{"compound": "TlAuS", "space_group": "Pnma", "method": "r2SCAN+rVV10", "bulk modulus B_0 [GPa]": 29}
{"compound": "FeNbI6", "space_group": "P-31m", "method": "r2SCAN+U+rVV10", "remark": "the magnetic order is undecided", "energy of the lowest non-ferromagnetic order relative to the ferromagnetic state [meV per magnetic atom]": 0.0}
{"compound": "CaFeO2Cl", "space_group": "P21/m", "method": "r2SCAN+U", "E_f [eV per atom]": -2.32}
{"compound": "ThMn12-type ZrFe12", "method": "r2SCAN meta-GGA", "mass per unit volume [g cm⁻³]": 7.61, "formation energy ΔE_cp relative to the most competing phases [meV per atom]": 51, "energy of cohesion [eV per atom]": 4.75, "N(E_F) [per eV per atom]": 0.54}
{"compound": "Li7ZnB2", "space_group": "P-6", "method": "DFT (PBE)", "mass per unit volume [g cm⁻³]": 1.51, "formation energy ΔE_cp relative to the most competing phases [meV per atom]": 47, "energy of cohesion [eV per atom]": 2.55, "N(E_F) [per eV per atom]": 0.20}
{"compound": "LaRuGe", "space_group": "P4/nmm", "method": "r2SCAN meta-GGA", "volume [Å³ per atom]": 22.2}
{"compound": "RbVN2", "space_group": "I-42d", "method": "r2SCAN meta-GGA", "magnetization M [μ_B/atom]": 0.00}
{"compound": "CrB2", "space_group": "R-3m", "method": "r2SCAN meta-GGA", "volume [Å³ per atom]": 7.7, "experiment": "CrB2 (P6/mmm): volume 7.82 Å³/atom (diffraction)"}
{"compound": "ZnFeO2", "space_group": "Fdd2", "method": "r2SCAN+U", "magnetization M [μ_B/atom]": 0.00}
{"compound": "Ba2LuTaO6", "space_group": "Fm-3m", "method": "HSE06 hybrid DFT", "magnetization M [μ_B/atom]": 0.00}
{"compound": "CsP2", "space_group": "R-3m", "system": "non-spin-polarized", "method": "r2SCAN meta-GGA", "E_f [eV per atom]": -0.49}
{"compound": "KAcTe2", "space_group": "R-3m", "method": "DFT (PBEsol)", "E_f [eV per atom]": -1.45}
{"compound": "Li5Sn", "space_group": "P6/mmm", "method": "r2SCAN, harmonic", "lowest Γ-point optical phonon frequency (r2SCAN, negative if imaginary) [1/cm]": 35, "max. phonon frequency at q = 0 (r2SCAN, without NAC) [1/cm]": 373, "ω_min at cell-doubling q-points (r2SCAN, negative if imaginary) [1/cm]": 50, "frequency of the most unstable phonon mode from r2SCAN (negative, or 0 if all modes are stable) [1/cm]": 0, "max. phonon freq. (r2SCAN) [1/cm]": 401, "r2SCAN phonon frequency averaged over all modes [1/cm]": 239}
{"compound": "NbTeICl2", "space_group": "P2/c", "method": "r2SCAN+D4", "volume [Å³ per atom]": 31.6}
{"compound": "Ti3Ni7Al5", "space_group": "R3m", "method": "DFT (PBE)", "E_f [eV per atom]": -0.58}
{"compound": "Ba2FeOsO6", "space_group": "R-3m", "method": "r2SCAN meta-GGA", "mass per unit volume [g cm⁻³]": 7.49, "formation energy ΔE_cp relative to the most competing phases [meV per atom]": 22, "energy of cohesion [eV per atom]": 5.58}